DFT results

CaRb₂BrClI₂ (Immm) by r2SCAN+D3(BJ) (remark: doubtful: the cell and its end members may not have kept one structure) → energy of mixing ΔE_mix (reference states: Rb₂CaCl₂I₂ and Rb₂CaBr₂I₂, both in space group I4/mmm) 0.733 meV atom⁻¹
ordered Si₀.₃Ge₀.₇ (R3m), -2% biaxial strain in the (0001) plane by Tersoff (force field) → E_strained − E_unstrained 10.93 meV atom⁻¹, mean in-plane normal stress in the tension-positive convention -4.126 GPa
FeNaO₆I (P312) by SCAN → net magnetic moment μ 0.22 μ_B/atom
hexagonal diamond tin (P6₃/mmc), -1% biaxial strain in the (0001) plane by vdW-DF2 (remark: without LO-TO splitting) → ω_max(Γ) 166 cm^-1 [observed: unstrained Sn (beta-Sn, body-centred tetragonal, I41/amd): highest zone-centre phonon 125.1 cm⁻¹ (300 K, Raman scattering)]
Be2CdHgSe4 (I-4) by PET-OMat-S+D3(BJ) (machine-learned potential) → K_0 63 GPa
orthorhombic copper germanate (Pmma), -1.5% uniaxial strain along [010] by PBEsol+DMFT (remark: not the ground state) → maximum dynamically screened moment of a d shell in the paramagnetic state 0.858 Bohr magnetons, maximum instantaneous local moment of a d shell 0.938 Bohr magnetons
ordered Mg₀.₈Zn₀.₂O (I4/mmm) by r²SCAN → average volume per atom 9.3 Å3/atom
TiTa₂ZrB₄ (Pmm2) by r²SCAN → bulk resistivity at room temperature 15.1 μΩ cm
NbMoPd (P4/nmm), +2% biaxial strain in the (001) plane by r²SCAN → average volume per atom 16.5 Å3/atom
PtTa (P4/mmm) by HSE06 → heat of formation -0.76 eV atom⁻¹
SnSi5 (P2/m) by PET-OMAD-S (machine-learned potential) → Voigt–Reuss–Hill shear modulus 41.21 GPa, VRH Young's modulus 104.7 GPa, Poisson's ratio (Hill) 0.270, theoretical Vickers hardness (H_v, empirical model) 6.222 GPa, polycrystalline longitudinal elastic wave velocity v_l 6.336 km/s, transverse elastic wave velocity in the polycrystal 3.556 km/s
CdInGaSnAs4 (I-4) by rev-vdW-DF2 → heat of formation -0.17 eV atom⁻¹
RbTl2TaO4 (Cm) by N12 → electron effective mass 0.83 m₀
MgBaK₂P₂ (P4̄m2) by PET-MAD-S 1.6 (machine-learned potential) → average volume per atom 32.7 Å3/atom
InBa₂O₃Br (P4/nmm), +2% biaxial strain in the (001) plane by GW (G0W0 from HSE06) → calculated lowest direct band-gap energy E_dir 4.163 eV
Rh₃Hf (R3̄m) by HISS → DOS near E_F (about ±0.4 eV) 0.493 states/eV per atom
Sn₅GeAs₆ (Cm) by r2SCAN+D3(BJ) → ρ_calc 5.680 g/cm^3, mean nearest-neighbour distance 2.597 angstrom, cell parameter a 16.37 angstrom, b lattice parameter 4.018 angstrom, length of lattice vector c 10.03 angstrom, conventional-cell β 98.68 deg
Sn₃Ge₃S₄Te₂ (Cm) by PBEsol → K_0 37 GPa
AlSr₂SbO₆ (I4/m) by HSE06 → calculated bandgap energy 4.28 eV
hexagonal diamond Si (P63/mmc) by Tersoff (force field) → average volume per atom 20.0 Å3/atom [observed: Si (Fd-3m): volume 20.02 Å³/atom (298 K, diffraction)]
LiGeNO (Pmmn) by PBEsol → calculated lowest direct band-gap energy E_dir 1.933 eV
nickel monoxide (R3̄m), -2% uniaxial strain along [1-100] by PBEsol+SOC → maximum local spin moment 1.255 Bohr magnetons, maximum absolute local orbital moment 0.120 Bohr magnetons [observed: unstrained NiO (rhombohedral, R-3m): ordered moment 2 μB (for Ni, neutron diffraction)]
Hf2ZrTiSe8 (C2/m) by HSE06 → calculated lowest direct band-gap energy E_dir 0.737 eV, orientationally averaged effective hole mass (harmonic average) 0.239 m₀
Zn₂Cd₂MgSe₅ (R3m) by PBEsol → elastic modulus C13 37.10 GPa, elastic modulus C33 98.12 GPa, elastic modulus C44 14.90 GPa, Poisson's ratio (Hill) 0.348, polycrystalline longitudinal elastic wave velocity v_l 3.946 km/s, transverse elastic wave velocity in the polycrystal 1.903 km/s